First-principles data

Zn₂PbHgTe₄ (No. 12) was studied in PBEsol, where its density of states within about 0.2 eV of the Fermi energy equals 0.338 states/eV per atom. Within PET-MAD-S 1.6 (machine-learned potential), Sc₃S₄ (No. 65) is found to have a lowest Γ-point phonon frequency excluding acoustic modes (imaginary reported as negative) of 134.7 cm-1. Within HSE06, Ba2UZnO6 (Fm-3m) (+4.5% biaxial strain in the (001) plane, other dimensions held) is found to have a calculated Eg (direct) of 3.617 eV. Within LDA, CuAg₄Co₃ (No. 10) is found to have a density of states within about 0.2 eV of the Fermi energy of 1.046 states/eV per atom, a spin polarisation of the electronic states near the Fermi level of -67.34 % and a highest spin moment of any atom of 1.741 Bohr magnetons. Within PBEsol, zirconium titanate (ZrTiO₄) (No. 113) (uniaxial strain ε = -1% along [001]) is found to have a lattice parameter along the a axis of 4.739 Å, a c-axis length of 6.137 Å, a calculated density of 4.895 g/cc, a mean NN distance of 1.967 Å, a minimum distance from Ti to its nearest neighbors of 1.935 Å and a longest center-to-vertex distance in the Ti coordination polyhedron of 2.016 Å. Measurements on unstrained ZrTiO4 (orthorhombic, Pbcn) find a density of 5.15 g/cm³ (theoretical density from unit cell). Ba3OS2 (P-3m1) (P-3m1 order with 17% unlike pairs) was studied in HSE06, where its configurational energy relative to the ordered P3̄m1 structure containing 33% unlike pairs equals -1.091 meV atom⁻¹. Pd₁₂Re (No. 204) was studied in PBEsol, where its lowest Γ-point phonon frequency excluding acoustic modes (imaginary reported as negative) equals 80.52 cm-1. Within evGW@r²SCAN, cotunnite (PbCl2) (Pnma) (+0.75% shear strain between [010] and [100]) is found to have a calculated Eg (direct) of 5.923 eV. Experimentally, PbCl2 (Pnma) has a band gap of 4.86 eV (probably a direct gap, at an unstated temperature, from optical spectra, on microcrystals embedded in NaCl). Ga₂TeSe (No. 164) (ordered, space group P3̄m1, 0% unlike pairs) was studied in MACE-MPA-0+D3(BJ) (machine-learned potential), where its cell volume per atom equals 27.0 A^3/atom. Within SevenNet-0 (machine-learned potential), SnZrSr₂O₆ (No. 12) (cell parameters taken from Sr₂ZrTiO₆) is found to have a compression modulus of 182 GPa. Within r2SCAN, Fe2TeSeS2 (Pm) (at 12 GPa) is found to have a longest center-to-vertex distance in the Se coordination polyhedron of 2.510 Å and a relative change in volume ΔV/V0 of -7.958 %. Pd₃PtMg₂ (No. 65) ((001) in-plane biaxial strain of +0.75%) was studied in r2SCAN, where its longest center-to-vertex distance in the Pd coordination polyhedron equals 2.906 Å and its out-of-plane strain ε⊥ for the (001) orientation equals -1.161 %. Within HSE06, Al₆Nb (No. 12) is found to have a cell volume per atom of 16.5 A^3/atom. Within rev-vdW-DF2, SnInS₃ (No. 12) is found to have a mh* (harmonic average over directions) of 0.659 m_e. Cu₃RhTiHf (No. 99) was studied in r2SCAN, where its density of states within about 0.2 eV of the Fermi energy equals 0.439 states/eV per atom, its spin polarisation of the electronic states near the Fermi level equals 15.07 % and its highest spin moment of any atom equals 0.312 Bohr magnetons. Within CAM-B3LYP, alpha-tetrathiafulvalene (C6H4S4) (P21/c) is found to have a calculated band gap of 5.17 eV. Zn₄KAs₃ (No. 123) was studied in PBEsol, where its calculated band gap equals 0.00 eV. RbK2P (Pm-3m) was studied in HSE06, where its calculated band gap equals 0.00 eV. Al₂Ni (No. 225) was studied in LDA, where its stiffness matrix element C44 equals 55.37 GPa, its Poisson's ratio (Hill) equals 0.307, its aggregate compressional wave velocity VP equals 6.890 km s⁻¹, its polycrystalline shear wave velocity equals 3.637 km s⁻¹ and its Debye temperature from elastic wave velocities equals 498.8 K. Within r2SCAN, PdCoSi₂ (No. 99) is found to have a reflectivity at 589 nm of 49.42 %, an index of refraction n for 589 nm light of 3.169, an imaginary part of the refractive index at 589 nm of 2.771, an index of refraction n for 193 nm light of 2.027 and an imaginary part of the refractive index at 193 nm of 2.267. Within PET-OMat-S (machine-learned potential), Sn₂Pd₂Ca (No. 139) is found to have a lowest Γ-point phonon frequency excluding acoustic modes (imaginary reported as negative) of -32.80 cm-1. GeSn₁₁ (No. 157) was studied in PET-OMAD-S (machine-learned potential), where its cell volume per atom equals 33.7 A^3/atom. Within HSE06, Rb2LiAuH6 (I4/mmm) is found to have a calculated Eg (direct) of 3.876 eV and a mh* (harmonic average over directions) of 0.862 m_e. CoOs₄Hf₅ (No. 123) ((001) in-plane biaxial strain of +3%) was studied in vdW-DF3-opt2, where its cell volume per atom equals 17.4 A^3/atom. Within TM, InNaAs (No. 12) ((001) in-plane biaxial strain of +1%, no out-of-plane cell relaxation) is found to have a calculated band gap of 0.00 eV. Within r²SCAN+rVV10, Ge₅Te₆ (No. 166) is found to have a cell volume per atom of 27.0 A^3/atom. Within LDA, CdK₂Ge (No. 63) is found to have a cell volume per atom of 30.3 A^3/atom. Cu₂Au₃Ba (No. 191) was studied in HSEsol (remark: doubtful: it relaxed to a cell whose proportions differ from the given one's by over 8%), where its calculated band gap equals 0.00 eV. Pd₄Os₃ (No. 12) was studied in BEEF-vdW, where its formation energy per atom equals 0.21 eV atom⁻¹. Within optB88-vdW, Pb2GeSiP4 (I-4) (on the lattice of Hg2GeSiP4) is found to have a density of states within about 0.2 eV of the Fermi energy of 0.261 states/eV per atom. Within HSE06, Pb3SnSeTe2S (Pmm2) (-1.6% biaxial strain in the (001) plane) (remark: doubtful: the cells may differ in a second way, such as a distortion that only some of them made, so their differences needn't come from the stated change) is found to have a calculated Eg (direct) of 0.367 eV. Within HSE06, scandium(III) selenide (Sc₂Se₃) (No. 70) is found to have a calculated band gap of 1.48 eV. When it is measured, the band gap is 2.13 eV.